Crystal; Symmetry; experimental value; Method; Formation energy from the elements [eV per atom]
gallium selenide (GaSe); P-6m2; formation enthalpy -159 kJ/mol (298 K); HSE06; -0.7
Zn2SnO4; Pbam; -; r2SCAN; -1.7
HfInS2; R-3m; -; r2SCAN; -1.3
CoO6Pr2Sc; P21/c; -; r2SCAN; -3.1